| formula | space group | system | experiment | method | remark | result |
|---|---|---|---|---|---|---|
| calcite-type VBO3 | - | - | volume = 8.64 Å³/atom (diffraction) | DFT-PBEsol | - | volume per atom 8.8 Å^3/atom |
| green phase BaEr2CuO5 | - | - | - | RPBE | of the electrons alone, at long wavelengths | refr. index 2.48; birefringence Δn 0.491 |
| Na2ZnGe2Se6 | I4/mcm, tetragonal | - | a = 7.757, c = 18.734 Å (293 K, diffraction) | OFR2 | - | a-axis lattice constant 7.725 Å; lattice parameter c 18.684 Å |
| AgBiP2Se6 | R-3, rhombohedral | - | a = 6.644, c = 39.636 Å (powder X-ray diffraction) | DFT-r2SCAN | - | a-axis lattice constant 6.708 Å; lattice parameter c 41.757 Å |
| LaNi12B6 | Cmc2_1, orthorhombic | - | - | DFT (LDA) | - | enthalpy of formation -0.46 eV/atom |
| filled skutterudite CaFe4Sb12 | - | - | a = 9.162 Å (filled skutterudite) | rev-vdW-DF2 | - | a-axis lattice constant 9.161 Å |
| PtSe2 | P-3m1, trigonal | - | - | revPBE | it relaxed far from the starting structure; without LO-TO splitting | maximum zone-center phonon frequency (no LO-TO splitting) 220 cm-1 |
| MoI2 | Cmce | - | volume = 34.64 Å³/atom (diffraction) | r2SCANh | - | volume per atom 37.8 Å^3/atom |
| L12 LiAl3 | - | - | - | optB86b-vdW | - | bulk modulus B0 64 GPa |
| brucite Mg(OH)2 | P-3m1 | - | highest zone-centre phonon = 3698 cm⁻¹ (brucite, powder, FTIR) | r2SCAN0 | without LO-TO splitting | maximum zone-center phonon frequency (no LO-TO splitting) 3959 cm-1 |
| shandite Co3Sn2S2 | - | - | volume = 15.54 Å³/atom (diffraction) | DFT-HSE06 | - | volume per atom 16.4 Å^3/atom |
| Ti2InC MAX phase | - | - | - | r2SCAN+D4 | without LO-TO splitting | maximum zone-center phonon frequency (no LO-TO splitting) 637 cm-1 |
| monoclinic WO2 | P21/c | - | - | DFT-r2SCAN | - | spin magnetic moment of W 0.00 Bohr magnetons |
| Bi2Hg3S2Cl8 | C2/m | - | volume = 26.40 Å³/atom (293 K, diffraction) | vdW-DF3-opt2 | - | volume per atom 26.7 Å^3/atom |
| FeB-type YPt | Pnma, orthorhombic | - | formation enthalpy = -208 kJ/mol, or -1.078 eV/atom (powder, direct synthesis calorimetry at 1473 K) | DFT-HSE06 | - | enthalpy of formation -1.36 eV/atom |
| LaPdBi | F-43m, cubic | - | Young's modulus = 83 GPa (half-Heusler, polycrystal, PEM) | HSEsol | - | G_iso 40.1 GPa; Young's modulus (isotropic average) 104 GPa; Poisson coefficient ν in the isotropic approximation 0.293; elastic constant C11 149 GPa; elastic constant C12 50.9 GPa; elastic constant C13 50.9 GPa |
| Y-123 (Ba2YCu3O7) | - | - | shear modulus = 38.5 GPa (291 K, bulk YBCO with microcracks), Young's modulus = 157.9 GPa (powder, 0 K, ultrasonic pulse-echo), Poisson's ratio = 0.26 | rev-vdW-DF2 | - | G_iso 59.7 GPa; Young's modulus (isotropic average) 154 GPa; Poisson coefficient ν in the isotropic approximation 0.291; elastic constant C11 226 GPa; elastic constant C12 123 GPa; elastic constant C13 69.4 GPa |
| rock-salt TbN | - | - | bulk modulus = 176 GPa (high-pressure X-ray powder diffraction to 43 GPa) | DFT (LDA) | - | bulk modulus B0 185 GPa |
| Nb3Au | Pm-3n, cubic | - | - | r2SCANh | - | spin magnetic moment of Nb 0.29 Bohr magnetons |
| tetragonal TbPO4 | - | - | - | HSE06+D3 | the highest of several in any direction | zone-center LO phonon frequency 1217 cm-1 |
| V2AlC MAX phase | - | - | bulk modulus = 152 GPa (sound velocities) | vdW-DF-cx | - | bulk modulus B0 181 GPa |
| YbIn3 | Pm-3m | - | - | r2SCAN0 | - | enthalpy of formation -0.46 eV/atom |
| C15 HfV2 | - | - | a = 7.387 Å (diffraction) | rVV10 | - | a-axis lattice constant 7.344 Å |
| TlBiTe2 | R-3m | on the r2SCAN+rVV10 structure | - | HISS | - | calculated energy band gap 0.75 eV |
| potassium red bronze (KMo3O9) | - | at the r2SCAN+U geometry | - | HISS | - | calculated smallest direct band-gap energy Eg,dir 1.36 eV |
| rock-salt ThS | - | - | volume = 22.93 Å³/atom (diffraction) | revTPSS | - | volume per atom 23.1 Å^3/atom |
| Ta2NiS5 | Cmcm, orthorhombic | - | a = 3.415, b = 12.146, c = 15.097 Å (orthorhombic, earlier experimental structure determination, on the paper's own axes) | optB88-vdW | - | a-axis lattice constant 3.427 Å; lattice constant b 12.217 Å; lattice parameter c 15.196 Å |
| γ-Si3N4 | Fd-3m, cubic | structure relaxed at the r²SCAN level | band gap = 4.8 eV (c (cubic)) | evGW0 | - | calculated energy band gap 5.59 eV |
| ordered chalcopyrite ZnSnP2 | - | - | bulk modulus = 69.4 GPa (chalcopyrite, 298 K) | rVV10 | - | bulk modulus B0 64 GPa |
| CaB6 | Pm-3m, cubic | - | bulk modulus = 170 GPa (powder, synchrotron XRD in a diamond anvil cell at room temperature) | MS2 | - | bulk modulus B0 158 GPa |
| Cs2CdSn3Se8 | P2_12_12_1, orthorhombic | - | - | DFT-r2SCAN | - | atomization energy per atom 3.11 eV/atom |
| β-NaFeO2-type LiGaS2 | - | structure relaxed at the r²SCAN level | band gap = 4.15 eV (orthorhombic Pna21, single crystal, optical absorption) | G₀W₀@PBE | - | calculated energy band gap 4.60 eV |